1. GeSiO4 (C2), +4.5% biaxial strain in the (001) plane, other dimensions held: PBE strain energy 14.59 meV atom⁻¹, average in-plane normal stress (+ tensile, − compressive) 3.254 GPa
2. SnCoCuAg (F-43m, No. 216): PBE total magnetic moment per atom 0.2 μ_B/atom
3. ScSnSbTe4, sheet: PBEsol+SOC (remark: doubtful) electron affinity χ 5.3 eV
4. In2PSb (P3m1): PBE+D3 (remark: doubtful) stiffness matrix element C44 18.31 GPa, Poisson's ratio from the Hill-averaged bulk and shear moduli 0.305, calculated Vickers hardness (empirical relation) 3.215 GPa, longitudinal acoustic velocity (polycrystalline average) 3.845 km/s, polycrystalline shear wave velocity 2.037 km/s, Θ_D (elastic) 215.9 K
5. NaI (Fm-3m), at 4 GPa: LDA volume per atom 27 Å3/atom; vs measured: NaI (Fm-3m) at ambient pressure: volume = 33.90 Å³/atom (diffraction)
6. Pd3Ni5Si8 (Pm), -1.5% biaxial strain in the (010) plane: PW91 average DOS within approximately ±0.4 eV of the Fermi level 0.289 states/eV per atom
7. Al3In2P2As3 (R3m, No. 160), -0.5% biaxial strain in the (11-20) plane: PBEsol (remark: doubtful) effective mass of electrons 0.36 m_e
8. InAuNiZr2 (Cmmm, No. 65): PET-OMat-S (machine-learned potential) formation energy -0.5 eV/atom
9. In2B2N3As (Pmm2, No. 25): PBE formation energy 0.1 eV/atom
10. Cd3MnO4 (Pm-3m), -3% uniaxial strain along [001]: PBEsol theoretical density 7.615 g/cc, average nearest-neighbor distance 2.252 Å, minimum first-shell distance around Cd 2.252 Å, maximum first-shell Cd–neighbour separation r_max 2.350 Å, mean transverse strain ε_trans 1.191 %
11. LiLaO2 (P3m1, No. 156): RPBE (remark: doubtful: it includes the strain energy of another functional's geometry) formation energy -2.6 eV/atom
12. ordered Mg0.6Zn0.4O (C2/m, No. 12): PBE effective mass of electrons 0.29 m_e
13. ordered Hf0.25Ti0.75Si2 (C222, No. 21): PBEsol volume per atom 14 Å3/atom
14. Ag4Na4Se2TeS (I4mm, No. 107), +1.6% uniaxial strain along [100]: LDA strain energy 0.559 meV atom⁻¹, longitudinal stress in uniaxial tension (+) or compression (−) 0.612 GPa
15. Ti4LaSr2NaO12 (P-42m, No. 111), -0.8% biaxial strain in the (001) plane: r²SCAN+D3(BJ) strain energy 1.599 meV atom⁻¹, average in-plane normal stress (+ tensile, − compressive) -2.780 GPa
16. FeCo (Cm, No. 8): PBEsol lattice constant a 8.852 Å, cell length b 2.787 Å, length of lattice vector c 5.592 Å, theoretical density 8.735 g/cc, average nearest-neighbor distance 2.409 Å, β angle of the conventional unit cell 108.4 deg; vs measured: FeCo (wairauite, Pm-3m): density = 8.23 g/cm³ (calculated from X-ray cell)
17. ordered Sn0.875Si0.125 (P3m1, No. 156): GFN1-xTB (tight binding) volume per atom 33 Å3/atom
18. LaYO3 (P3m1): PBE formation energy -3.4 eV/atom
19. AlBN2 (P-4m2, No. 115), -1% biaxial strain in the (100) plane: r2SCAN volume per atom 8 Å3/atom
20. VMoSe4 (P-6m2, No. 187): rev-vdW-DF2 maximum site-projected spin moment 0.763 μ_B
21. Cu2CsF3 (Cmcm, No. 63): WC (remark: doubtful) hole effective mass (harmonic mean over directions) 3.511 m_e
22. Zn2PdLi (Fm-3m, No. 225), at 5 GPa: r2SCAN stiffness matrix element C44 79.43 GPa, Poisson's ratio from the Hill-averaged bulk and shear moduli 0.384
23. Sn3La5 (P6_3/mcm, No. 193): RPBE average DOS within approximately ±0.4 eV of the Fermi level 1.062 states/eV per atom
24. V2PbBaO6 (P-6m2, No. 187): PBE volume per atom 14 Å3/atom
25. TlAlPt4P3I3 (P3m1, No. 156), -4.5% uniaxial strain along [0001], other dimensions held: PBEsol calculated band gap 0.0 eV
26. ZnAl (Fd-3m), on the lattice of LiAl: rev-vdW-DF2 mean Fermi speed 13.54 10⁵ m/s
27. VNaK2O3 (P4_2/mnm, No. 136): r2SCAN maximum site-projected spin moment 0.000 μ_B
28. Sn3CaBa2O9 (P-3m1, No. 164): PBEsol (remark: doubtful) hole effective mass (harmonic mean over directions) 0.971 m_e
29. ordered HgSe0.5S0.5 (P-4m2, No. 115): Stillinger-Weber (force field) stiffness matrix element C44 25.78 GPa, Poisson's ratio from the Hill-averaged bulk and shear moduli 0.340, longitudinal acoustic velocity (polycrystalline average) 3.311 km/s, polycrystalline shear wave velocity 1.631 km/s, Θ_D (elastic) 182.6 K
30. Ni2Mo2W (C2/m, No. 12), -2% uniaxial strain along [100]: PBE volume per atom 14 Å3/atom
31. TaBiCl8 (P2, No. 3): r2SCAN hole effective mass (harmonic mean over directions) 1.813 m_e
32. ordered GaTe0.5Se0.5, sheet, +1% biaxial strain in its plane: MACE-MPA-0 (machine-learned potential) (remark: without LO-TO splitting) top zone-centre optical mode 257 cm-1